formula & symmetry & system & method & remark & result & observed \\
\hline
B1 MgS & - & - & PBEsol & - & ρ 2.697 g/cm3; average nearest-neighbor distance ⟨d$_{NN}$⟩ 2.589 Å; lattice parameter along the a axis 5.178 Å; mean Mg-site bond distance (CN = 6) 2.589 Å & density = 2.68 g/cm³ (pycnometry), a = 5.2 Å (298 K, X-ray powder diffraction) \\
Ni$_{2}$CoRu & C2/m & - & LDA & - & ρ 10.67 g/cm3; average nearest-neighbor distance ⟨d$_{NN}$⟩ 2.460 Å; lattice parameter along the a axis 8.224 Å; b-axis length 2.502 Å; unit-cell parameter c 4.263 Å; β (conventional cell) 100.3 deg & - \\
GaLiTe$_{2}$ & P4/mmm & - & PBEsol & - & ρ 5.739 g/cm3; average nearest-neighbor distance ⟨d$_{NN}$⟩ 3.071 Å; lattice parameter along the a axis 5.592 Å; unit-cell parameter c 3.071 Å; mean Li-site bond distance (CN = 4) 3.130 Å & - \\
SnReSTe3 & P3m1 & - & r2SCAN+rVV10 & - & ρ 7.971 g/cm3; average nearest-neighbor distance ⟨d$_{NN}$⟩ 2.896 Å; lattice parameter along the a axis 3.291 Å; unit-cell parameter c 15.99 Å; mean Sn-site bond distance (CN = 6) 3.291 Å & - \\
HfZrTaN3 & P3m1 & - & PBE & - & ρ 11.85 g/cm3; average nearest-neighbor distance ⟨d$_{NN}$⟩ 2.240 Å; lattice parameter along the a axis 3.198 Å; unit-cell parameter c 15.60 Å; mean Ta-site bond distance (CN = 6) 2.219 Å & - \\
Li$_{2}$ReCl$_{6}$ & R$\bar{3}$ & - & rVV10 & not the ground state & ρ 3.562 g/cm3; average nearest-neighbor distance ⟨d$_{NN}$⟩ 2.408 Å; lattice parameter along the a axis 6.242 Å; unit-cell parameter c 17.11 Å; mean Li-site bond distance (CN = 3) 2.463 Å & - \\
antiperovskite InY$_{3}$C & - & +2.4% biaxial strain in the (110) plane & r2SCAN & - & ρ 5.288 g/cm3; average nearest-neighbor distance ⟨d$_{NN}$⟩ 2.679 Å; min. In–1NN distance 3.444 Å; longest In–X distance (X = first-shell neighbor) 3.562 Å; relative change in the (110) interplanar spacing -0.964 % & - \\
wurtzite CdSe & P6$_{3}$mc & - & PBEsol & - & ρ 5.624 g/cm3; average nearest-neighbor distance ⟨d$_{NN}$⟩ 2.636 Å; lattice parameter along the a axis 4.309 Å; unit-cell parameter c 7.030 Å; mean Cd-site bond distance (CN = 4) 2.638 Å & density = 5.653 g/cm³, a = 6.05 Å \\
TiSiTe$_{2}$ & Pmm2 & - & rev-vdW-DF2 & - & ρ 5.505 g/cm3; average nearest-neighbor distance ⟨d$_{NN}$⟩ 2.712 Å; lattice parameter along the a axis 3.735 Å; b-axis length 3.760 Å; unit-cell parameter c 7.112 Å; d$_{avg}$ (Te site to first-shell neighbours) 2.863 Å & - \\
PbCuNi$_{2}$ & P3m1 & - & PBE & - & ρ 11.22 g/cm3; average nearest-neighbor distance ⟨d$_{NN}$⟩ 2.610 Å; lattice parameter along the a axis 4.327 Å; unit-cell parameter c 10.62 Å & - \\
CuPt-type GaSb$_{0.5}$As$_{0.5}$ & - & - & PBEsol & - & ρ 5.453 g/cm3; average nearest-neighbor distance ⟨d$_{NN}$⟩ 2.503 Å; lattice parameter along the a axis 4.166 Å; unit-cell parameter c 20.43 Å; mean Sb-site bond distance (CN = 4) 2.603 Å & - \\
LaCu2PS2 & I4/mmm & - & PBEsol & - & ρ 4.570 g/cm3; average nearest-neighbor distance ⟨d$_{NN}$⟩ 2.492 Å; lattice parameter along the a axis 4.027 Å; unit-cell parameter c 16.18 Å; mean La-site bond distance (CN = 6) 2.867 Å & - \\
In$_{3}$Au$_{2}$ & C2/m & at 0.5 GPa & PBEsol & - & ρ 10.81 g/cm3; average nearest-neighbor distance ⟨d$_{NN}$⟩ 2.792 Å; mean Au-site bond distance (CN = 12) 3.277 Å & - \\
ZrI$_{4}$ & P2/c & - & PBE+D3(BJ) & - & ρ 4.999 g/cm3; average nearest-neighbor distance ⟨d$_{NN}$⟩ 2.779 Å; lattice parameter along the a axis 7.165 Å; b-axis length 8.348 Å; unit-cell parameter c 7.012 Å; β (conventional cell) 108.5 deg & density = 4.793 g/cm³ (monoclinic) \\
ordered In$_{0.5}$Ga$_{0.25}$Al$_{0.25}$Sb & P3m1 & - & PBE & - & ρ 5.083 g/cm3; average nearest-neighbor distance ⟨d$_{NN}$⟩ 2.756 Å; lattice parameter along the a axis 4.529 Å; unit-cell parameter c 14.96 Å; mean Sb-site bond distance (CN = 4) 2.785 Å & - \\
TiSnPb$_{2}$O$_{6}$ & P4/mmm & - & PBE & - & ρ 8.474 g/cm3; average nearest-neighbor distance ⟨d$_{NN}$⟩ 2.155 Å; lattice parameter along the a axis 4.058 Å; unit-cell parameter c 8.055 Å; mean Sn-site bond distance (CN = 6) 2.050 Å & - \\